Computed values

Crystal, Symmetry, Case, experiment, Functional, V/N [Å³ per atom]
Ga4C, R-3m, -, -, MACE-MPA-0 (machine-learned potential), 19.4
Ni2AgCu, Fm-3m, -, -, DFT-PBE, 13.0
cubic Cd₂TiSiO₆, "Fm3̄m, cubic", -, -, PW91, 10.5
hexagonal carbon dioxide (CO₂), "P6₂22, hexagonal", at 6 GPa, "CO2 (Pa-3) at ambient pressure: volume = 14.82 Å³/atom (150 K, diffraction)", MACE-MPA-0+D3(BJ) (machine-learned potential), 8.3